Relaxed structures from a DFT study of Pt on C's site in Si2CN4 (Aea2)

They can include metastable forms and reference structures, such as a clean host or a free molecule. Learned potentials proposed many of the starting structures, and made any amorphous part.

A periodic cell (C11N48PtSi24, charge -3, net moment 1 μB), relaxed in HSE06 with forces of up to 0.32 eV/Å left:
84
Lattice="10.9346 0 0 5.4673 -6.963 -7.2743 5.4673 6.963 -7.2743" pbc="T T T"
C 16.379 -0.007 -14.336
Pt 10.91 -0.014 -13.525
N 13.908 -1.174 -11.712
C 13.751 0.023 -11.705
C 19.016 -0.042 -11.692
N 18.83 1.151 -11.729
N 19.137 -1.226 -11.558
N 13.659 1.213 -11.595
Si 7.727 -4.045 -9.753
Si 14.095 4.029 -9.75
Si 13.143 -4.216 -9.72
Si 15.887 -2.853 -9.673
Si 10.449 -2.826 -9.749
Si 11.375 2.805 -9.747
Si 16.869 2.84 -9.672
Si 8.682 4.197 -9.72
N 10.97 -1.211 -9.574
C 10.912 -0.011 -9.609
N 10.854 1.19 -9.58
N 16.167 -1.19 -9.386
C 16.38 -0.006 -9.414
N 16.593 1.177 -9.38
N 14.372 -3.282 -8.95
N 8.941 -3.088 -8.958
N 12.885 3.064 -8.958
N 11.644 -3.816 -8.95
N 17.138 -3.784 -8.935
N 7.449 3.27 -8.949
N 10.18 3.795 -8.948
N 15.618 3.768 -8.932
Si 11.445 -4.16 -7.273
Si 14.186 -2.952 -7.273
Si 8.859 -2.588 -7.31
N 8.931 -0.887 -7.293
N 12.867 0.863 -7.298
Si 12.964 2.565 -7.307
Si 7.639 2.939 -7.273
Si 10.38 4.145 -7.273
Si 6.188 -3.993 -7.202
C 13.318 -0.237 -7.166
C 8.499 0.22 -7.167
Si 15.628 3.968 -7.199
N 10.949 -5.771 -7.036
N 13.731 -1.349 -6.997
N 8.104 1.339 -7.004
N 10.873 5.757 -7.046
N 12.977 -3.933 -6.515
N 7.538 -3.174 -6.484
N 15.698 -3.184 -6.549
N 10.301 -3.132 -6.518
N 11.524 3.119 -6.516
N 14.291 3.131 -6.476
N 6.126 3.167 -6.547
N 8.847 3.922 -6.513
N 6.506 -5.355 -6.282
N 15.297 5.331 -6.289
Si 7.47 -4.318 -5.078
Si 14.358 4.3 -5.077
Si 4.882 -2.828 -4.872
Si 6.009 2.803 -4.872
Si 13.084 -4.204 -4.811
Si 10.312 -2.842 -4.812
Si 11.512 2.828 -4.812
Si 8.738 4.186 -4.808
C 5.446 -0.013 -4.652
N 5.119 -1.164 -4.628
C 10.912 -0.007 -4.56
N 5.772 1.139 -4.626
N 10.687 -1.188 -4.539
N 11.136 1.174 -4.532
N 11.571 -3.783 -4.078
N 6.113 -3.703 -4.085
N 8.813 -3.261 -4.132
N 3.363 -3.192 -4.109
N 7.528 3.167 -4.11
N 13.009 3.254 -4.134
N 4.78 3.68 -4.086
N 10.253 3.77 -4.079
N 8.183 -1.292 -2.222
N 2.894 -1.121 -2.224
C 8.106 -0.098 -2.238
C 2.783 0.08 -2.243
N 8.003 1.103 -2.222
N 2.697 1.273 -2.233

A periodic cell (C11N48PtSi24, charge -4), relaxed in HSE06 with forces of up to 0.20 eV/Å left:
84
Lattice="10.9346 0 0 5.4673 -6.963 -7.2743 5.4673 6.963 -7.2743" pbc="T T T"
C 16.398 -0.015 -14.356
Pt 11.492 -0.138 -13.27
C 13.178 0.003 -12.101
N 13.695 -1.163 -11.814
N 18.861 1.174 -11.788
C 19.071 -0.01 -11.729
N 19.217 -1.19 -11.587
N 13.614 1.142 -11.634
Si 7.724 -4.033 -9.787
Si 10.473 -2.859 -9.762
Si 11.429 2.771 -9.786
Si 14.14 4.028 -9.756
Si 13.174 -4.223 -9.736
Si 15.882 -2.804 -9.72
Si 16.902 2.865 -9.691
Si 8.728 4.193 -9.733
N 10.986 -1.242 -9.606
C 10.963 -0.042 -9.614
N 10.918 1.159 -9.541
N 16.152 -1.148 -9.388
C 16.364 0.033 -9.445
N 16.604 1.211 -9.418
N 11.667 -3.836 -8.958
N 17.147 -3.72 -8.968
N 14.388 -3.272 -8.969
N 8.964 -3.121 -8.969
N 12.922 3.07 -8.971
N 7.49 3.263 -8.971
N 10.225 3.763 -8.98
N 15.676 3.814 -8.935
N 9.068 -0.881 -7.388
Si 11.462 -4.169 -7.28
Si 14.209 -2.938 -7.298
Si 8.867 -2.58 -7.325
Si 13.007 2.638 -7.308
Si 7.679 2.902 -7.296
Si 10.383 4.135 -7.302
Si 6.25 -3.912 -7.226
C 8.586 0.203 -7.235
N 13.029 0.941 -7.193
Si 15.749 4.021 -7.195
C 13.411 -0.189 -7.144
N 10.878 5.752 -7.107
N 11.005 -5.782 -7.031
N 13.76 -1.33 -7.044
N 8.141 1.297 -7.049
N 15.703 -3.216 -6.56
N 6.159 3.072 -6.565
N 12.992 -3.9 -6.531
N 10.307 -3.151 -6.533
N 7.513 -3.002 -6.464
N 11.547 3.139 -6.539
N 14.304 3.333 -6.53
N 8.87 3.882 -6.548
N 6.728 -5.291 -6.441
N 4.655 5.352 -6.19
Si 7.535 -4.379 -5.109
Si 14.464 4.368 -5.088
Si 4.916 -2.855 -4.89
Si 6.062 2.765 -4.874
Si 13.102 -4.171 -4.832
Si 10.33 -2.821 -4.833
Si 11.506 2.884 -4.828
Si 8.679 4.282 -4.845
N 5.138 -1.188 -4.659
C 5.474 -0.041 -4.656
N 10.702 -1.153 -4.6
C 10.911 0.034 -4.598
N 5.8 1.109 -4.598
N 11.117 1.219 -4.548
N 13.015 3.289 -4.159
N 6.135 -3.742 -4.126
N 11.606 -3.735 -4.092
N 8.86 -3.261 -4.128
N 3.391 -3.189 -4.125
N 7.579 3.102 -4.127
N 4.811 3.631 -4.095
N 10.241 3.839 -4.123
C 2.793 0.075 -2.277
N 2.657 1.261 -2.31
N 8.216 -1.292 -2.207
N 2.949 -1.122 -2.225
C 8.143 -0.098 -2.21
N 8.055 1.104 -2.166

A periodic cell (C11N48PtSi24, charge +1, net moment 1 μB), relaxed in HSE06 with forces of up to 0.17 eV/Å left:
84
Lattice="10.9346 0 0 5.4673 -6.963 -7.2743 5.4673 6.963 -7.2743" pbc="T T T"
C 16.38 0.015 -14.326
Pt 10.38 -0.022 -13.532
N 19.733 -1.093 -12.322
C 19.186 -0.015 -12.017
C 13.666 0.057 -11.904
N 13.513 1.247 -11.925
N 13.807 -1.133 -11.839
N 18.794 1.077 -11.789
Si 13.161 -4.191 -9.704
Si 7.691 -4.079 -9.701
Si 10.457 -2.828 -9.727
Si 15.837 -2.795 -9.703
Si 11.425 2.84 -9.742
Si 16.978 2.763 -9.723
Si 14.194 4.11 -9.685
Si 8.714 4.181 -9.714
N 10.811 -1.185 -9.55
C 10.926 0.01 -9.569
N 11.029 1.205 -9.562
C 16.434 -0.019 -9.456
N 16.831 1.11 -9.455
N 16.052 -1.152 -9.408
N 8.944 -3.157 -8.96
N 12.932 3.172 -8.97
N 15.669 3.564 -8.961
N 10.223 3.807 -8.96
N 11.656 -3.793 -8.949
N 17.12 -3.676 -8.947
N 14.372 -3.25 -8.933
N 7.5 3.243 -8.94
Si 11.472 -4.158 -7.276
Si 6.037 -3.871 -7.263
Si 8.814 -2.758 -7.292
Si 14.156 -2.835 -7.283
Si 13.04 2.731 -7.314
Si 7.746 2.807 -7.293
Si 15.853 3.733 -7.292
Si 10.389 4.177 -7.285
N 13.549 -1.288 -7.05
N 8.442 -1.137 -7.059
C 13.449 -0.098 -7.114
C 8.387 0.056 -7.105
N 13.315 1.089 -7.133
N 8.353 1.253 -7.108
N 10.994 -5.753 -7.02
N 10.837 5.783 -7.024
N 5.331 5.368 -6.92
N 5.472 -5.403 -6.666
N 13.022 -3.91 -6.527
N 7.555 -3.658 -6.529
N 10.306 -3.131 -6.521
N 15.713 -2.95 -6.541
N 6.194 2.907 -6.525
N 11.584 3.186 -6.527
N 14.35 3.533 -6.525
N 8.861 3.877 -6.53
Si 7.681 -4.078 -4.862
Si 14.267 4.092 -4.912
Si 13.105 -4.175 -4.844
Si 4.898 -2.775 -4.834
Si 10.421 -2.764 -4.84
Si 6.06 2.735 -4.815
Si 11.461 2.872 -4.842
Si 8.724 4.206 -4.847
N 10.821 -1.142 -4.564
C 10.991 0.047 -4.574
C 5.446 -0.012 -4.453
N 11.171 1.235 -4.53
N 5.128 -1.163 -4.436
N 5.756 1.142 -4.397
N 11.613 -3.784 -4.107
N 6.159 -3.715 -4.129
N 3.415 -3.267 -4.097
N 8.897 -3.122 -4.1
N 7.546 3.193 -4.094
N 12.966 3.345 -4.087
N 4.812 3.723 -4.125
N 10.241 3.834 -4.105
N 2.889 -1.138 -2.267
C 2.706 0.047 -2.264
C 8.265 -0.044 -2.154
N 8.04 1.131 -2.203
N 2.517 1.234 -2.223
N 8.503 -1.218 -2.042

A periodic cell (C11N48PtSi24, charge +1, net moment 3 μB), relaxed in HSE06 with forces of up to 0.12 eV/Å left:
84
Lattice="10.9346 0 0 5.4673 -6.963 -7.2743 5.4673 6.963 -7.2743" pbc="T T T"
C 16.399 -0.003 -14.331
N 13.766 -1.185 -11.862
C 13.649 0.008 -11.92
C 19.12 -0.047 -11.882
N 18.99 1.144 -11.86
N 13.527 1.2 -11.946
N 19.235 -1.244 -11.848
Si 13.149 -4.172 -9.695
Si 7.617 -4.104 -9.671
Si 10.416 -2.842 -9.704
Si 15.814 -2.737 -9.714
Si 11.471 2.787 -9.708
Si 16.968 2.812 -9.707
Si 8.776 4.119 -9.722
Si 14.193 4.125 -9.693
N 16.004 -1.082 -9.475
C 10.915 -0.023 -9.475
C 16.406 0.044 -9.453
N 11.12 1.158 -9.458
N 10.702 -1.203 -9.438
N 16.808 1.172 -9.377
N 11.636 -3.797 -8.95
N 17.094 -3.594 -8.942
N 8.918 -3.272 -8.943
N 14.351 -3.2 -8.937
N 12.968 3.168 -8.945
N 7.497 3.323 -8.928
N 15.694 3.689 -8.948
N 10.254 3.763 -8.946
Si 11.466 -4.158 -7.274
Si 5.994 -3.93 -7.27
Si 8.767 -2.8 -7.285
Si 14.15 -2.803 -7.274
Si 7.707 2.831 -7.281
Si 13.113 2.789 -7.273
Si 15.853 3.982 -7.27
Si 10.415 4.143 -7.266
N 8.386 -1.165 -7.125
C 8.277 0.028 -7.147
C 13.574 -0.021 -7.057
N 8.176 1.223 -7.134
N 5.379 5.652 -7.085
N 10.799 5.768 -7.053
N 11.045 -5.774 -7.022
N 5.467 -5.573 -6.973
N 13.631 -1.217 -7.048
N 13.504 1.175 -7.01
N 12.99 -3.837 -6.526
N 7.515 -3.703 -6.515
N 10.264 -3.167 -6.519
N 15.694 -3.019 -6.516
N 6.175 3.092 -6.515
N 11.613 3.164 -6.508
N 14.348 3.732 -6.51
N 8.888 3.823 -6.522
Si 13.144 -4.197 -4.857
Si 7.672 -4.131 -4.856
Si 4.936 -2.795 -4.824
Si 10.415 -2.823 -4.84
Si 6.014 2.788 -4.826
Si 11.442 2.802 -4.834
Si 14.195 4.108 -4.835
Si 8.721 4.165 -4.844
N 10.805 -1.2 -4.552
C 10.907 -0.005 -4.592
N 11.015 1.19 -4.563
C 5.468 -0.009 -4.524
N 5.62 1.178 -4.525
N 5.302 -1.194 -4.45
N 6.151 -3.794 -4.109
N 11.632 -3.809 -4.105
N 3.42 -3.205 -4.104
N 8.893 -3.175 -4.096
N 12.989 3.096 -4.084
N 7.528 3.161 -4.098
N 4.789 3.772 -4.107
N 10.249 3.821 -4.105
N 3.056 -1.096 -2.307
C 2.694 0.024 -2.199
C 8.229 -0.023 -2.17
N 8.042 1.16 -2.174
N 8.426 -1.207 -2.114
N 2.157 1.123 -1.931
Pt 0.828 0.013 -0.618

A periodic cell (C11N48PtSi24, charge -2), relaxed in HSE06 with forces of up to 0.20 eV/Å left:
84
Lattice="10.9346 0 0 5.4673 -6.963 -7.2743 5.4673 6.963 -7.2743" pbc="T T T"
C 16.397 0.041 -14.318
Pt 21.464 -0.168 -14.222
C 13.671 0.086 -11.915
N 13.561 1.278 -11.934
N 13.799 -1.106 -11.827
N 18.853 1.167 -11.734
C 19.099 -0.016 -11.629
N 19.287 -1.182 -11.437
Si 7.746 -4.009 -9.777
Si 13.188 -4.168 -9.698
Si 10.477 -2.818 -9.721
Si 15.904 -2.744 -9.689
Si 11.43 2.816 -9.736
Si 16.945 2.904 -9.662
Si 8.752 4.244 -9.721
C 10.924 0.007 -9.58
N 10.903 1.208 -9.625
Si 14.157 4.112 -9.639
N 10.942 -1.19 -9.49
N 16.069 -1.074 -9.402
C 16.373 0.086 -9.42
N 16.653 1.253 -9.38
N 17.198 -3.603 -8.978
N 12.955 3.052 -8.957
N 10.256 3.829 -8.956
N 11.687 -3.777 -8.923
N 14.419 -3.241 -8.937
N 8.978 -3.119 -8.929
N 7.52 3.316 -8.943
N 15.678 3.787 -8.89
N 6.155 -5.783 -7.438
Si 6.127 -4.135 -7.319
Si 14.247 -2.932 -7.254
Si 8.814 -2.711 -7.275
N 12.838 0.836 -7.286
Si 13.006 2.537 -7.291
Si 7.717 2.925 -7.284
Si 10.428 4.191 -7.28
Si 11.483 -4.125 -7.249
Si 15.697 3.858 -7.153
N 8.527 -1.055 -7.067
C 13.366 -0.232 -7.138
C 8.373 0.132 -7.111
N 8.242 1.323 -7.111
N 10.963 -5.723 -7.005
N 13.859 -1.309 -6.953
N 10.888 5.806 -7.034
N 13.013 -3.88 -6.497
N 7.568 -3.573 -6.489
N 15.764 -3.233 -6.532
N 10.318 -3.086 -6.496
N 6.21 3.134 -6.516
N 11.579 3.171 -6.533
N 8.897 3.923 -6.521
N 14.351 3.043 -6.447
N 15.252 5.22 -6.238
Si 14.346 4.266 -5.012
Si 7.711 -4.044 -4.859
Si 4.947 -2.823 -4.883
Si 13.146 -4.185 -4.8
Si 10.437 -2.724 -4.809
Si 6.066 2.803 -4.833
Si 11.513 2.929 -4.828
Si 8.75 4.241 -4.834
N 5.245 -1.176 -4.648
N 10.788 -1.086 -4.553
C 5.544 -0.016 -4.643
C 10.944 0.108 -4.552
N 5.858 1.137 -4.594
N 11.094 1.296 -4.506
N 13.014 3.338 -4.151
N 6.193 -3.716 -4.104
N 11.642 -3.701 -4.063
N 3.447 -3.187 -4.101
N 8.928 -3.123 -4.056
N 7.576 3.215 -4.088
N 4.818 3.686 -4.069
N 10.275 3.908 -4.102
N 2.736 1.307 -2.413
C 2.836 0.121 -2.327
N 2.977 -1.075 -2.238
C 8.124 -0.053 -2.19
N 8.027 1.141 -2.23
N 8.171 -1.253 -2.132

A periodic cell (C11N48PtSi24, charge -2), relaxed in HSE06 with forces of up to 0.28 eV/Å left:
84
Lattice="10.9346 0 0 5.4673 -6.963 -7.2743 5.4673 6.963 -7.2743" pbc="T T T"
C 16.4 0.042 -14.321
Pt 10.619 -0.197 -14.097
C 13.682 0.088 -11.915
N 13.573 1.281 -11.927
N 13.816 -1.103 -11.833
N 18.853 1.162 -11.738
C 19.087 -0.025 -11.641
N 19.271 -1.193 -11.467
Si 7.744 -4.003 -9.776
Si 13.191 -4.164 -9.702
Si 10.478 -2.819 -9.726
Si 15.899 -2.737 -9.696
Si 11.43 2.819 -9.74
Si 16.945 2.905 -9.668
Si 8.75 4.242 -9.726
C 10.92 0.01 -9.591
N 10.909 1.212 -9.629
Si 14.164 4.113 -9.639
N 10.928 -1.187 -9.505
N 16.057 -1.067 -9.419
C 16.361 0.091 -9.436
N 16.645 1.256 -9.395
N 17.198 -3.585 -8.978
N 12.955 3.061 -8.961
N 10.255 3.832 -8.96
N 11.693 -3.773 -8.927
N 14.421 -3.237 -8.942
N 8.981 -3.122 -8.934
N 7.519 3.315 -8.946
N 15.681 3.783 -8.888
N 6.127 -5.724 -7.315
Si 6.134 -4.081 -7.313
Si 11.493 -4.123 -7.254
Si 14.245 -2.921 -7.261
Si 8.83 -2.705 -7.281
N 12.799 0.828 -7.313
Si 12.999 2.525 -7.299
Si 7.714 2.922 -7.286
Si 10.426 4.19 -7.283
C 13.333 -0.234 -7.158
Si 15.677 3.817 -7.152
N 8.548 -1.05 -7.08
C 8.389 0.136 -7.122
N 8.25 1.324 -7.12
N 10.986 -5.723 -7.013
N 13.835 -1.306 -6.968
N 10.87 5.808 -7.033
N 13.023 -3.881 -6.501
N 7.58 -3.552 -6.489
N 15.764 -3.195 -6.536
N 10.329 -3.086 -6.498
N 6.207 3.115 -6.521
N 11.581 3.175 -6.534
N 8.896 3.92 -6.526
N 14.35 2.978 -6.439
N 15.233 5.18 -6.254
Si 14.345 4.243 -5.023
Si 7.714 -4.045 -4.862
Si 4.95 -2.817 -4.878
Si 13.148 -4.19 -4.804
Si 10.435 -2.727 -4.812
Si 6.065 2.8 -4.835
Si 11.511 2.926 -4.83
Si 8.75 4.241 -4.84
N 5.258 -1.176 -4.634
N 10.77 -1.086 -4.556
C 5.549 -0.015 -4.626
C 10.938 0.106 -4.556
N 5.857 1.14 -4.568
N 11.1 1.292 -4.509
N 13.012 3.327 -4.151
N 6.196 -3.716 -4.108
N 11.646 -3.695 -4.067
N 3.447 -3.187 -4.106
N 8.929 -3.122 -4.055
N 7.577 3.214 -4.092
N 4.817 3.677 -4.068
N 10.275 3.904 -4.106
N 2.689 1.303 -2.377
C 2.812 0.116 -2.312
N 2.967 -1.08 -2.236
C 8.141 -0.046 -2.181
N 8.04 1.148 -2.213
N 8.2 -1.245 -2.127

A periodic cell (C11N48PtSi24, charge +1, net moment 1 μB), relaxed in DD-RSH-CAM with forces of up to 0.13 eV/Å left:
84
Lattice="10.9346 0 0 5.4673 -6.963 -7.2743 5.4673 6.963 -7.2743" pbc="T T T"
C 16.391 0.006 -14.344
N 13.819 -1.168 -11.89
N 19.311 -1.207 -11.919
C 13.65 0.013 -11.93
C 19.13 -0.027 -11.924
N 18.938 1.147 -11.883
N 13.479 1.192 -11.938
Si 13.142 -4.161 -9.68
Si 7.632 -4.084 -9.661
Si 10.417 -2.819 -9.692
Si 15.828 -2.776 -9.697
Si 11.461 2.809 -9.695
Si 16.95 2.797 -9.702
Si 8.748 4.098 -9.7
Si 14.187 4.137 -9.685
N 10.72 -1.176 -9.477
N 16.078 -1.129 -9.483
C 10.922 -0.002 -9.499
C 16.398 0.015 -9.48
N 11.121 1.174 -9.476
N 16.722 1.161 -9.43
N 11.637 -3.767 -8.93
N 17.098 -3.64 -8.923
N 8.918 -3.234 -8.926
N 14.36 -3.216 -8.917
N 12.95 3.208 -8.925
N 7.486 3.267 -8.911
N 15.681 3.677 -8.933
N 10.229 3.76 -8.926
Si 11.468 -4.149 -7.262
Si 6.001 -3.993 -7.251
Si 8.765 -2.798 -7.261
Si 14.169 -2.805 -7.259
Si 7.693 2.814 -7.258
Si 13.093 2.797 -7.264
Si 15.836 3.948 -7.264
Si 10.397 4.155 -7.254
N 16.311 5.653 -7.179
N 8.436 -1.158 -7.086
N 13.739 -1.191 -7.06
C 8.259 0.017 -7.107
C 13.593 -0.011 -7.076
N 8.089 1.196 -7.091
N 10.736 5.791 -7.067
N 11.096 -5.78 -7.043
N 13.44 1.171 -7.046
N 5.59 -5.65 -6.922
N 12.976 -3.792 -6.506
N 7.511 -3.688 -6.494
N 10.252 -3.193 -6.498
N 15.691 -3.089 -6.497
N 6.172 3.127 -6.491
N 11.612 3.204 -6.488
N 14.348 3.709 -6.492
N 8.886 3.791 -6.503
Si 13.137 -4.18 -4.847
Si 7.669 -4.128 -4.84
Si 4.926 -2.801 -4.819
Si 10.411 -2.821 -4.83
Si 6.007 2.794 -4.809
Si 11.444 2.81 -4.823
Si 14.195 4.121 -4.827
Si 8.717 4.163 -4.832
N 10.77 -1.186 -4.583
C 5.45 -0.003 -4.565
C 10.926 -0.005 -4.619
N 5.648 1.17 -4.56
N 11.095 1.176 -4.595
N 5.233 -1.173 -4.508
N 6.163 -3.75 -4.082
N 11.639 -3.777 -4.084
N 3.424 -3.225 -4.077
N 8.901 -3.194 -4.076
N 7.507 3.195 -4.073
N 12.974 3.156 -4.064
N 4.771 3.753 -4.083
N 10.227 3.78 -4.082
N 2.947 -1.134 -2.281
C 2.711 0.021 -2.221
C 8.226 -0.012 -2.19
N 8.002 1.157 -2.198
N 8.458 -1.183 -2.138
N 2.266 1.147 -1.973
Pt 0.915 -0.023 -0.728

A periodic cell (C11N48PtSi24), relaxed in DD-RSH-CAM with forces of up to 0.12 eV/Å left:
84
Lattice="10.9346 0 0 5.4673 -6.963 -7.2743 5.4673 6.963 -7.2743" pbc="T T T"
C 16.402 0 -14.36
Pt 10.94 -0.001 -13.96
N 19.281 -1.263 -11.975
C 19.115 -0.082 -11.952
C 13.688 0.085 -11.952
N 13.522 1.266 -11.977
N 13.861 -1.095 -11.888
N 18.941 1.098 -11.889
Si 13.17 -4.177 -9.694
Si 7.673 -4.109 -9.671
Si 10.446 -2.833 -9.732
Si 15.835 -2.765 -9.709
Si 11.422 2.834 -9.731
Si 16.969 2.769 -9.708
Si 14.194 4.109 -9.671
Si 8.699 4.177 -9.694
N 10.794 -1.184 -9.58
C 10.935 0 -9.598
N 11.076 1.185 -9.58
N 15.99 -1.112 -9.467
C 16.403 0.002 -9.489
N 16.814 1.116 -9.461
N 11.67 -3.768 -8.941
N 17.151 -3.548 -8.931
N 8.956 -3.204 -8.946
N 14.388 -3.248 -8.918
N 12.913 3.203 -8.946
N 7.48 3.25 -8.916
N 15.651 3.55 -8.93
N 10.199 3.769 -8.939
Si 11.502 -4.166 -7.274
Si 6.057 -3.718 -7.251
Si 14.155 -2.81 -7.274
Si 8.862 -2.743 -7.293
Si 13.008 2.743 -7.293
Si 7.713 2.81 -7.273
Si 10.368 4.165 -7.272
N 8.641 -1.092 -7.155
C 13.412 -0.08 -7.157
C 8.458 0.079 -7.158
N 13.228 1.091 -7.165
Si 15.813 3.716 -7.249
N 11.089 -5.783 -7.062
N 13.562 -1.256 -7.114
N 8.309 1.255 -7.126
N 10.78 5.783 -7.066
N 5.695 -5.306 -6.845
N 5.237 5.304 -6.842
N 13.022 -3.858 -6.513
N 7.556 -3.492 -6.484
N 10.312 -3.193 -6.499
N 15.695 -2.89 -6.505
N 6.174 2.887 -6.503
N 11.559 3.192 -6.495
N 14.314 3.491 -6.482
N 8.849 3.854 -6.511
Si 7.678 -4.052 -4.863
Si 14.192 4.056 -4.861
Si 13.152 -4.221 -4.842
Si 10.44 -2.82 -4.825
Si 4.892 -2.748 -4.799
Si 6.045 2.745 -4.797
Si 11.429 2.817 -4.822
Si 8.717 4.225 -4.841
N 10.811 -1.188 -4.588
C 10.934 -0.001 -4.608
N 11.057 1.185 -4.586
N 5.149 -1.144 -4.387
C 5.467 -0.001 -4.417
N 5.786 1.143 -4.378
N 11.646 -3.809 -4.092
N 6.161 -3.696 -4.111
N 3.412 -3.239 -4.075
N 8.922 -3.164 -4.071
N 7.525 3.241 -4.075
N 12.948 3.166 -4.072
N 4.776 3.696 -4.112
N 10.223 3.808 -4.092
N 2.892 -1.141 -2.219
C 2.673 0.031 -2.193
C 8.263 -0.031 -2.193
N 8.047 1.142 -2.221
N 8.48 -1.204 -2.129
N 2.451 1.203 -2.13

A periodic cell (C11N48PtSi24, charge -3, net moment 1 μB), relaxed in DD-RSH-CAM with forces of up to 0.21 eV/Å left:
84
Lattice="10.9346 0 0 5.4673 -6.963 -7.2743 5.4673 6.963 -7.2743" pbc="T T T"
C 16.379 -0.008 -14.351
Pt 10.911 -0.009 -13.515
N 13.93 -1.183 -11.767
N 18.819 1.159 -11.778
C 13.754 0.004 -11.75
C 19.01 -0.026 -11.744
N 19.134 -1.202 -11.622
N 13.643 1.183 -11.642
Si 13.146 -4.209 -9.701
Si 7.714 -4.054 -9.74
Si 10.441 -2.832 -9.738
Si 15.885 -2.849 -9.668
Si 11.384 2.812 -9.738
Si 16.872 2.834 -9.667
Si 14.11 4.037 -9.738
Si 8.679 4.191 -9.701
N 10.905 -1.204 -9.578
C 10.912 -0.01 -9.608
N 10.919 1.183 -9.582
C 16.379 -0.008 -9.452
N 16.153 -1.179 -9.429
N 16.606 1.165 -9.424
N 11.654 -3.791 -8.934
N 17.139 -3.75 -8.916
N 14.379 -3.283 -8.935
N 8.947 -3.13 -8.94
N 12.878 3.11 -8.94
N 7.443 3.269 -8.935
N 15.617 3.733 -8.912
N 10.17 3.77 -8.935
Si 11.456 -4.154 -7.265
Si 14.187 -2.916 -7.267
Si 8.855 -2.623 -7.297
N 8.897 -0.927 -7.294
N 12.913 0.904 -7.299
Si 12.967 2.6 -7.297
Si 7.636 2.899 -7.268
Si 10.367 4.138 -7.267
Si 6.169 -3.955 -7.188
C 13.339 -0.198 -7.188
C 8.481 0.178 -7.188
Si 15.65 3.935 -7.184
N 11.033 -5.786 -7.057
N 13.731 -1.311 -7.05
N 8.099 1.296 -7.055
N 10.79 5.77 -7.061
N 12.974 -3.877 -6.499
N 7.538 -3.19 -6.465
N 10.288 -3.166 -6.502
N 15.691 -3.135 -6.525
N 6.133 3.118 -6.526
N 11.535 3.15 -6.503
N 14.286 3.157 -6.463
N 8.85 3.862 -6.499
N 6.461 -5.308 -6.277
N 15.354 5.291 -6.279
Si 7.444 -4.335 -5.077
Si 14.381 4.314 -5.079
Si 13.084 -4.183 -4.806
Si 4.878 -2.813 -4.847
Si 10.308 -2.843 -4.804
Si 6.011 2.794 -4.848
Si 11.516 2.828 -4.806
Si 8.739 4.162 -4.806
N 5.122 -1.154 -4.597
N 10.673 -1.177 -4.581
C 5.445 -0.009 -4.621
C 10.912 -0.007 -4.598
N 5.767 1.135 -4.595
N 11.152 1.163 -4.576
N 11.583 -3.755 -4.061
N 6.11 -3.695 -4.074
N 8.826 -3.275 -4.108
N 3.366 -3.196 -4.086
N 7.523 3.173 -4.086
N 12.998 3.262 -4.109
N 4.78 3.676 -4.074
N 10.242 3.738 -4.062
N 8.255 -1.264 -2.234
N 2.902 -1.125 -2.219
C 8.133 -0.083 -2.241
C 2.756 0.065 -2.243
N 7.992 1.108 -2.219
N 2.629 1.246 -2.241

A periodic cell (C11N48PtSi24, charge +1, net moment 1 μB), relaxed in DD-RSH-CAM with forces of up to 0.19 eV/Å left:
84
Lattice="10.9346 0 0 5.4673 -6.963 -7.2743 5.4673 6.963 -7.2743" pbc="T T T"
C 16.39 0.013 -14.348
Pt 10.307 -0.015 -13.453
N 19.708 -1.09 -12.273
C 19.178 -0.001 -12.013
N 13.838 -1.134 -11.883
C 13.666 0.047 -11.932
N 13.483 1.225 -11.946
N 18.793 1.093 -11.824
Si 13.165 -4.183 -9.69
Si 7.689 -4.098 -9.688
Si 10.449 -2.825 -9.71
Si 15.852 -2.806 -9.694
Si 11.431 2.838 -9.725
Si 16.972 2.764 -9.717
Si 14.194 4.115 -9.683
Si 8.713 4.172 -9.701
N 10.776 -1.175 -9.553
C 10.929 0.009 -9.569
N 11.07 1.192 -9.564
C 16.439 -0.024 -9.489
N 16.802 1.11 -9.488
N 16.091 -1.16 -9.448
N 15.663 3.56 -8.95
N 11.666 -3.769 -8.934
N 17.127 -3.684 -8.926
N 14.386 -3.252 -8.92
N 8.947 -3.189 -8.941
N 7.492 3.241 -8.928
N 12.928 3.201 -8.95
N 10.213 3.782 -8.942
Si 11.482 -4.154 -7.267
Si 8.815 -2.769 -7.281
Si 14.171 -2.819 -7.276
Si 13.045 2.747 -7.3
Si 7.734 2.805 -7.282
Si 15.837 3.742 -7.289
Si 10.388 4.173 -7.275
Si 6.044 -3.892 -7.246
N 13.626 -1.249 -7.081
N 8.481 -1.139 -7.089
C 13.481 -0.071 -7.131
C 8.364 0.042 -7.122
N 13.31 1.104 -7.144
N 8.263 1.226 -7.119
N 10.785 5.793 -7.051
N 11.068 -5.769 -7.045
N 16.162 5.416 -6.997
N 5.561 -5.441 -6.653
N 13.015 -3.857 -6.509
N 7.551 -3.641 -6.505
N 10.295 -3.165 -6.504
N 15.712 -2.986 -6.523
N 6.196 2.979 -6.505
N 11.598 3.211 -6.509
N 14.351 3.542 -6.5
N 8.875 3.835 -6.514
Si 7.68 -4.09 -4.85
Si 14.252 4.092 -4.884
Si 13.109 -4.152 -4.837
Si 4.909 -2.771 -4.823
Si 10.418 -2.773 -4.834
Si 6.053 2.751 -4.803
Si 11.46 2.86 -4.835
Si 8.728 4.193 -4.841
N 10.784 -1.139 -4.599
C 10.982 0.038 -4.608
N 11.188 1.214 -4.572
N 5.147 -1.151 -4.47
C 5.454 -0.005 -4.49
N 5.754 1.145 -4.451
N 11.626 -3.759 -4.09
N 6.167 -3.706 -4.106
N 3.425 -3.262 -4.083
N 8.908 -3.159 -4.085
N 7.534 3.211 -4.076
N 12.959 3.329 -4.069
N 4.8 3.722 -4.105
N 10.232 3.799 -4.087
N 2.904 -1.144 -2.26
C 2.71 0.033 -2.266
C 8.264 -0.034 -2.179
N 8.03 1.133 -2.211
N 2.512 1.211 -2.24
N 8.51 -1.202 -2.094
